Computed values

Mo2IrB2 (space group Pnnm) by r²SCAN => computed energy band gap 0.00 eV
orthorhombic CaZrO3 (space group Pnma) by HSE => computed energy band gap 5.68 eV
PbSb2Te4 (space group R-3m) by HSE => computed energy band gap 0.48 eV
CaAl2Se4 (space group Cccm) by DD-RSH-CAM with spin-orbit coupling => computed energy band gap 4.42 eV
orthorhombic perovskite NdGaO3 by HSE (remark: 4f levels left out) => computed energy band gap 5.55 eV [expt.: band gap 3.8 eV (single crystal)]
Cs2MgSnTe4 (space group I-42m) by HSE => computed energy band gap 1.92 eV
Sr4SnO6 (space group R-3c) by HSE => computed energy band gap 4.69 eV
CsAg(SeO4)2 (space group C2/m) by HSE => computed energy band gap 2.06 eV
Zn3MnS4 (space group I-42m) by r2SCAN+rVV10 => computed energy band gap 2.48 eV
CsCOF3 (space group P2_1/c) by HSE06+D3 => computed energy band gap 7.98 eV
Ba2La2O5 (space group Pnma) by HSE => computed energy band gap 3.93 eV
H-LaBO3 (space group P21/m) by HSE => computed energy band gap 6.23 eV
LiBa2Sn6 (space group P-3m1) by GGA-PBEsol => computed energy band gap 0.00 eV
In2Se5 (space group C2/m) by DD-r2SCANH with spin-orbit coupling => computed energy band gap 1.61 eV
Ag2ZnGeTe4 (space group I-4) by HSE => computed energy band gap 0.90 eV
PrNbO4 (space group C2/c) by HSE (remark: 4f levels left out) => computed energy band gap 5.40 eV
InAlSeS2 (space group Cmc21) by HSE => computed energy band gap 2.54 eV
MgHgZn2Se4 (space group I-4) by DD-RSH-CAM with spin-orbit coupling => computed energy band gap 2.28 eV
Na9ScMo6O24 (space group R-3) by HSE => computed energy band gap 5.72 eV
MnFeGaO4 (space group Imma) by r2SCAN+U => computed energy band gap 1.50 eV
Ca2Ti3O8 (space group C2/m) by DD-RSH-CAM => computed energy band gap 5.85 eV
Sm2Pd4Ga3 (space group C2/m) by r²SCAN (remark: 4f levels left out) => computed energy band gap 0.00 eV
Ag3BiTe3 (space group R-3) by HSE => computed energy band gap 1.28 eV
MgCdSi2P4 (space group I-4) by HSE => computed energy band gap 2.12 eV
monoclinic ScOF (space group P2_1/c) by PBE0 => computed energy band gap 7.22 eV
Sb4Se3S3 (space group P21/m) by DD-r2SCANH with spin-orbit coupling => computed energy band gap 1.48 eV [expt.: Sb4Se3S3 (alloy, Pnma): band gap 1.33 eV (nanostructure, optical absorption)]
MnTaO4 (space group P-1) by HSE => computed energy band gap 2.99 eV
CdZnTe2 (space group I-42d) by r2SCANh => computed energy band gap 1.94 eV
MgZn7O8 (space group Cm) by r²SCAN => computed energy band gap 1.54 eV
BaAs2S4 (space group P1) by HSE => computed energy band gap 1.48 eV
TlAsO2 (space group Pca2_1) by DD-r2SCANH with spin-orbit coupling => computed energy band gap 4.03 eV
In2GeS (space group I-42d) by HSEsol => computed energy band gap 0.68 eV